Simulation summary

| Crystal | Space group | Case | Method | Remark | Result | experiment |
|---|---|---|---|---|---|---|
| orthorhombic NiGe | Pnma | (010) surface, 3.5 Å film | GGA-PBE | - | work function 4.84 eV | - |
| rhombohedral ordered Ge0.1Si0.9 | R3m, #160 | Al-for-Si substitution (AlSi) (site 9 of 9), 1 in 36 | DFT-LDA | - | lattice constant a 3.843 Å; lattice constant c 47.19 Å; mean distance from the doped site to its 4 nearest neighbours 2.411 Å; change in volume per atom 0.634 % | - |
| hexagonal FeTe | - | neutral vacant Fe site (VFe), 32-atom cell | GGA-PBE | - | mean outward shift of the defect site's first shell of neighbours 0.019 Å; largest shift of a host atom 0.055 Å | - |
| orthorhombic ordered InSe0.5S0.5 | Pmn2_1, #31 | - | GGA-PBEsol | - | density 5.827 g/cm³; mean distance to the nearest neighbour 2.564 Å; mean distance from S to its 3 nearest neighbours 2.566 Å; mean distance from Se to its 3 nearest neighbours 2.665 Å | - |
| cubic Al4 Co3 Ru1 | Im-3m, #229 | - | RPBE | - | computed band gap 0.00 eV | - |
| A15 Nb3Sn | Pm-3n | neutral Sn-on-Nb antisite, 32-atom cell, Sn-rich | DFT-LDA | doubtful: it includes the strain energy of another functional's geometry | formation energy -0.25 eV | - |
| orthorhombic C1 Si1 | Ama2, #40 | (100) facet, 4.3 Å film | GGA-PBEsol | - | surface energy 0.68 J/m2 | C1 Si1 (hexagonal, P63mc): mean surface energy 3 J/m² |
| monoclinic O7 Sc1 Si2 Y1 | C2, #5 | - | r²SCAN+D3(BJ) | - | computed widest gap near the Fermi level 5.293 eV; computed gap between filled and empty levels 5.293 eV | - |
| Au3In | Pmmn | (100) surface, 4.7 Å film | r²SCAN | doubtful: it includes the strain energy of another functional's geometry | surface energy 0.64 J/m2 | - |
| 6R-PbI2 | R-3m, #166 | atomically thin sheet, 3 layers | revPBE+D3(BJ) | - | electron effective mass 0.27 m_e | - |
| trigonal Nb2 O15 Sr5 Ta2 | P-3m1, #164 | - | GGA-PBEsol | - | formation energy -3.06 eV/atom | - |
| GeTiO4 | P-421m | (100) surface, 4.6 Å film | rigid-ion Morse (force field) | - | surface energy 1.91 J/m2 | - |
| HfNCl | R-3m | C substituting for N, under +1.6% of biaxial strain in the (0001) plane (on the ordered crystal's own axes), 1 in 8 | PBE+D3(BJ) | - | net spin moment of the cell 1 μB; largest spin moment on one atom 0.364 μB | - |
| cubic ordered Al0.25In0.75Sb | Pm-3m, #221 | - | GGA-PBEsol | doubtful: the cell and its end members may not have kept one structure | energy of mixing from InSb and AlSb in the Fm-3m structure 22.53 meV/atom | - |
| monoclinic ordered MgHf0.5Zr0.5TiO5 | Cm, #8 | - | SCAN | - | hole mass (harmonic mean over directions) 3.080 m_e | - |
| CoNiF4 | Cmmm | (010) surface, 10.0 Å film | GGA-PBE | - | surface energy 0.47 J/m2 | - |
| Hf4C3N | Pm-3m | P substituting for C, 1 in 12 | GGA-PBEsol | doubtful: the k-mesh, or the interpolation on it, may be too coarse | density of states within about 0.4 eV of the Fermi level 0.199 states/eV per atom | - |
| rhombohedral ordered Cd0.5Hg0.5S0.5Se0.5 | R3m, #160 | - | GGA-PBE | - | lattice constant a 4.313 Å; lattice constant c 21.15 Å | - |
| monoclinic Bi1 Sb1 Te3 | P2/m, #10 | - | SCAN | doubtful: it includes the strain energy of another functional's geometry | formation energy -0.12 eV/atom | - |
| trigonal Ag1 Au1 Pd2 Sn2 | P-3m1, #164 | - | SevenNet-0 (machine-learned potential) | - | formation energy -0.32 eV/atom | - |
| CuPt-ordered InAs0.5Sb0.5 | R3m, #160 | (11-20) facet, 6.7 Å film | HSE | - | computed smallest direct gap 1.131 eV | InAs0.5Sb0.5 (alloy, zinc blende, F-43m): band gap 0.11 eV (film, 5 K, magneto-infrared transmission) |
| rhombohedral Ir3 La1 | R-3m, #166 | - | PET-OMat-S (machine-learned potential) | - | volume 18.8 Å³/atom | - |
| Co3Pt2Ni3 | P-4m2 | under +0.8% of biaxial strain in the (001) plane | r²SCAN | - | density of states within about 0.4 eV of the Fermi level 0.824 states/eV per atom; spin polarisation near the Fermi level -64.66 %; largest spin moment on one atom 2.062 μB | - |
| ScCdInO4 | R3m | neutral Cd vacancy, 49-atom cell | GGA-PBE | - | net spin moment of the cell 2 μB; largest spin moment on one atom 0.464 μB | - |
| alpha-PbO2-type GeO2 | - | (001) facet, 4.8 Å film | PBE0@PBE | - | computed band gap 5.49 eV | bulk GeO2 (rutile, P42/mnm): band gap 4.68 eV (10 K, optical absorption) |
| beta-MgCl2 | P-3m1, #164 | atomically thin sheet, 2 layers | HSE06@PBE | - | computed band gap 7.30 eV | bulk MgCl2 (R-3m): band gap 9.2 eV |
| monoclinic Hf1 Se2 Ta1 Te2 | Pm, #6 | atomically thin sheet, 1 layer | rev-vdW-DF2 | - | density of states within about 0.2 eV of the Fermi level 0.507 states/eV per atom | - |
| ilmenite MgSnO3 | - | (0001) facet, 9.5 Å film | BLYP+D3(BJ) | - | electron affinity 2.92 eV | - |
| tetragonal ordered Sc0.6In0.2Al0.2N | I4mm, #107 | (110) facet, 4.5 Å film | GGA-PBEsol | - | computed smallest direct gap 0.689 eV | - |
| monoclinic ordered GeSe0.5Te0.5 | P2_1/m, #11 | atomically thin sheet, 1 layer | HSE06@PBE | - | computed smallest direct gap 0.976 eV | - |
| full-Heusler Co2MnGa | - | (110) facet, 8.0 Å film | GGA-PBEsol | - | magnetic moment 1.08 μB/atom | - |
| orthorhombic Hf3 N1 Zn1 | Cmcm, #63 | neutral vacant Hf site (VHf) (14-fold site), 30-atom cell | r²SCAN+rVV10 | - | density of states within about 0.4 eV of the Fermi level 0.561 states/eV per atom | - |